According to DFT (PBEsol), LaAuAlGa2 (Imm2, orthorhombic) has a V/N of 20 A^3/atom. At the r2SCAN meta-GGA level, Zr8NiPtAl2 (P422, tetragonal) shows a V/N of 20 A^3/atom. According to DFT (PBEsol), V4Cr (R-3m, rhombohedral) has a V/N of 13 A^3/atom. At the PET-OMat-S (machine-learned potential) level, CsCl-type VRu shows a V/N of 14 A^3/atom. Measurements on it find a volume of 13.50 Å³/atom (diffraction). According to r2SCAN meta-GGA, Ba2Ag4Zn2SiGe (Pmn2_1, orthorhombic) (superlattice with 2/2 periodicity) has a V/N of 23 A^3/atom. At the r2SCAN meta-GGA level, Nb2Co2In (P4/mbm) shows a V/N of 15 A^3/atom. At the HSE06 hybrid DFT level, Cr3Mo3Ge2 (R-3, rhombohedral) (superlattice with 2/2 periodicity) shows a V/N of 13 A^3/atom. According to r2SCAN meta-GGA, Mg5Cd5Y2 (Pmmm, orthorhombic) (superlattice with 1/1 periodicity) has a V/N of 23 A^3/atom. At the rigid-ion Morse (force field) level, Mg2ZrTiO6 (R3) (1 + 1 superlattice) shows a V/N of 11 A^3/atom. According to MACE-MPA-0 (machine-learned potential), AgAl (P21/m) has a V/N of 17 A^3/atom. When AgAl (R-3m) is measured, the volume is 17.18 Å³/atom (diffraction). According to DFT (PBEsol), Ti2TaVN2 (P4mm, tetragonal) has a V/N of 12 A^3/atom. According to r2SCAN meta-GGA, CrB-type TiB has a V/N of 11 A^3/atom. In experiments on TiB (Pnma), the volume is 10.67 Å³/atom (diffraction). At the DFT (PBEsol) level, PdSn4 (Ccce, orthorhombic) shows a V/N of 24 A^3/atom. Experiment gives PdSn4 (Ccce) a volume of 23.55 Å³/atom (diffraction). At the r2SCAN meta-GGA level, FrCsPtH2 (I4mm, tetragonal) (superlattice with 3/3 periodicity) shows a V/N of 27 A^3/atom. At the MACE-MPA-0 (machine-learned potential) level, Zr3Ta3AlIr (R3) (1 + 1 superlattice) shows a V/N of 19 A^3/atom. According to SevenNet-l3i5 (machine-learned potential), LaTaO4 (Cmc21) has a V/N of 14 A^3/atom. When it is measured, the volume is 13.61 Å³/atom (diffraction). According to DFT (PBEsol), HgCu2SbSe2S2 (Cm) (2 + 2 superlattice) has a V/N of 23 A^3/atom. At the r2SCAN meta-GGA level, CdTiAlGa (Pmmm) (1 + 1 superlattice) shows a V/N of 17 A^3/atom. At the DFT (PBEsol) level, LaYMnRh2 (Pmmm) (1 + 1 superlattice) shows a V/N of 20 A^3/atom. According to r2SCAN meta-GGA, LaBrClI (Pm, monoclinic) (superlattice with 1/1 periodicity) has a V/N of 32 A^3/atom. According to DFT (PBEsol), Ca2LaGeN (P4/mmm, tetragonal) has a V/N of 22 A^3/atom. At the PET-OMat-S (machine-learned potential) level, Sc3AsS2 (Immm) shows a V/N of 19 A^3/atom. According to DFT (PBEsol), YSn (Cmcm, orthorhombic) has a V/N of 27 A^3/atom. At the r2SCAN meta-GGA level, K2TiCl5 (P4/mmm, tetragonal) shows a V/N of 29 A^3/atom. According to EAM (force field), Ta (Im-3m) has a V/N of 18 A^3/atom. Measurements on it find a volume of 18.06 Å³/atom (diffraction). According to DFT (PBEsol), LaRh2Si2O (I4/mmm, tetragonal) has a V/N of 16 A^3/atom. According to r²SCAN+rVV10, MnAlB (C2/m, monoclinic) has a V/N of 10 A^3/atom. At the vdW-DF2 level, ZrTaV4 (F-43m, cubic) (superlattice with 1/1 periodicity) shows a V/N of 17 A^3/atom. At the DFT (PBEsol) level, LaPtAuZn2 (P4/nmm, tetragonal) shows a V/N of 19 A^3/atom. At the SevenNet-0 (machine-learned potential) level, Cr2FeAl (Immm) shows a V/N of 12 A^3/atom. At the SevenNet-l3i5 (machine-learned potential) level, Bi2VSbO8 (P2/c) (2 + 2 superlattice) shows a V/N of 14 A^3/atom. At the HSE06 hybrid DFT level, Ta2Ti2WRu3 (P4mm) (2 + 2 superlattice) shows a V/N of 15 A^3/atom.